Computed values

Si7C in Pmm2, -1.6% uniaxial deformation along [100] / MEAM (force field) / volume: 17.4 Å³ per atom
TiGeO4 in I-4m2 / optB88-vdW / energy of mixing ΔE_mix (reference states: TiO2 and GeO2, both in space group I41/amd): 12.77 meV per atom
cobalt zirconium fluoride (CoZrF6) in R-3 / HISS / computed band gap: 6.40 eV
strontium tin telluride (Sr4SnTe5) in I4/mmm, +1.5% [001] uniaxial strain, lateral dimensions fixed / SG4 / energy difference ΔE with respect to the unstrained lattice: 2.061 meV per atom / uniaxial stress (tension positive): 1.253 GPa
rubidium mercury bismuth bromide (RbHgBiBr6) in P312 / PBEsol / average electron effective mass: 0.71 mₑ
Ga2S2Te in I41md / HSE06 / computed band gap: 3.08 eV
chalcopyrite AgInTe2 / HISS (remark: without LO-TO splitting) / highest Γ-point phonon frequency: 172 cm-1 [measured: highest zone-centre phonon 168 cm⁻¹ (far-infrared reflectivity)]
aluminum nitride (AlN) in P42/mnm, pressure: 12 GPa / PET-OMat-S+D3(BJ) (machine-learned potential) / volume: 10.2 Å³ per atom [measured: AlN (P63mc) at ambient pressure: volume 10.43 Å³/atom (diffraction)]
intermetallic CuInBi in P63mc / r2SCAN+rVV10 / density of states within about 0.2 eV of the Fermi energy: 0.431 states/eV per atom
Zn2GaPN4 in I-4, (001) in-plane biaxial strain of +1% / r2SCAN+D4 / energy difference ΔE with respect to the unstrained lattice: 1.669 meV per atom / mean in-plane stress (negative in compression): 2.519 GPa
InAl7N5AsP2 in Pm / r2SCAN+D3(BJ)+SOC / volume: 14.3 Å³ per atom
KNa2Au3SbP in R3m / HISS / computed smallest valence-to-conduction band gap at the same k-point: 1.147 eV
barium calcium cadmium oxide (BaCaCdO3) in Cmcm / HSE06 / computed smallest valence-to-conduction band gap at the same k-point: 3.453 eV
Ag2Ga2GeO6 in C2/m / MACE-MPA-0+D3(BJ) (machine-learned potential) / formation energy: -1.48 eV per atom
calcium yttrium silicide (CaYSi2) in Amm2 / PET-OMAD-S (machine-learned potential) / compression modulus: 71 GPa
MgYFe4 in F-43m / r2SCAN+rVV10 / formation energy: 0.08 eV per atom
rubidium potassium lithium telluride (RbKLi2Te2) in P4mm / PET-OMat-S+D3(BJ) (machine-learned potential) / compression modulus: 22 GPa
NiSiO3 in R-3, -2.25% uniaxial strain along [0001] / PBEsol+U / magnetic moment: 0.40 μB/atom
In2B2AsBi3 in C2 / HSE06 (remark: doubtful) / computed smallest valence-to-conduction band gap at the same k-point: 0.356 eV
GaBr2I in C2/m / r2SCAN+rVV10 (remark: doubtful) / orientationally averaged effective hole mass (harmonic average): 2.352 mₑ
LiCuTe in F-43m / mBJ / average electron effective mass: 0.22 mₑ
ZnCdSSe in Cm, (001) in-plane biaxial strain of -1% / PBEsol (remark: without LO-TO splitting) / highest Γ-point phonon frequency: 302 cm-1
HfSSe in P3m1, +2% biaxial strain in the (0001) plane, other dimensions held / HSE12s / computed smallest valence-to-conduction band gap at the same k-point: 2.018 eV
Ti6HfSiC4 in P-6m2 / r2SCAN+rVV10+SOC / volume: 12.7 Å³ per atom
TaVCN in P63mc / r2SCAN+SOC / volume: 10.1 Å³ per atom
lithium lutetium yttrium selenide (Li2LuYSe4) in P2/m / PBEsol / min. optical phonon freq. at Γ (imag. as negative): 60.95 cm-1 / average high-frequency dielectric constant: 7.200 / direction-averaged n(0): 2.683
Cs2SrPb2Se2S2 in C2/m / mBJ (remark: doubtful) / average electron effective mass: 0.54 mₑ
In3As2Sb in Pmn21 / PBEsol / θ_D from elastic constants: 220.6 K
V4CN3 in P2/m, cell parameters taken from Nb4CN3 / HSE12 / computed band gap: 0.00 eV
Na2H4O2BrI in Pmm2 / HSE06 / computed band gap: 4.80 eV
intermetallic MgPd2Ag in P4/mmm, cell parameters taken from MgPd2Zn / r2SCAN / intrinsic resistivity at 300 K: 2.6 uOhm cm
Sn2Si3Ge3 in Pm / GFN1-xTB (tight binding) / volume: 25.3 Å³ per atom